Computed values

HSE06+D3 gives WO2 (P63/mmc, hexagonal) a V/N of 11.0 Å³/atom. Experiment gives WO2 (P21/c) a volume of 11.09 Å³/atom (diffraction).
r2SCAN meta-GGA gives Li2MgGeO4 (P4122, tetragonal) a V/N of 8.6 Å³/atom.
r2SCAN+rVV10 predicts that BaAu2GeSe4 (I222, orthorhombic) has a V/N of 27.5 Å³/atom.
r2SCAN+rVV10 gives BaNbO2N (P4mm, tetragonal) a V/N of 14.4 Å³/atom.
r2SCAN+rVV10 predicts that Cs2LuBrF4 (P4/mmm, tetragonal) has a V/N of 24.8 Å³/atom.
r2SCAN meta-GGA predicts that MgGeN2 (I-42d) has a V/N of 11.8 Å³/atom.
r2SCAN+rVV10 gives Ba3CTe (P4/mbm, tetragonal) a V/N of 35.1 Å³/atom.
r2SCAN meta-GGA gives NaAsF6 (I4/m, tetragonal) a V/N of 15.4 Å³/atom.
r2SCAN meta-GGA gives LuCo3O6 (C2/m, monoclinic) a V/N of 10.5 Å³/atom.
r2SCAN+rVV10 predicts that Sr2NbO4 (I4/mmm, tetragonal) has a V/N of 14.5 Å³/atom.
r2SCAN meta-GGA gives LiW3O9 (P-3m1, trigonal) a V/N of 12.8 Å³/atom.
r2SCAN meta-GGA predicts that NaBF4 (I41/a, tetragonal) has a V/N of 10.7 Å³/atom. As measured, NaBF4 (Cmcm) has a volume of 12.11 Å³/atom (diffraction).
r2SCAN+rVV10 gives Ni2TiTe2 (C2/m, monoclinic) a V/N of 20.2 Å³/atom.
r2SCAN meta-GGA gives Rb2U3O8(IO3)4 (P-1, triclinic) a V/N of 17.3 Å³/atom. Experimentally, Rb2U3O8(IO3)4 (P-1) has a volume of 16.90 Å³/atom (diffraction).
r2SCAN meta-GGA gives Ti2HgC (P63/mmc) a V/N of 14.7 Å³/atom.
r2SCAN+rVV10 predicts that TaOBr2 (C2/m) has a V/N of 22.6 Å³/atom.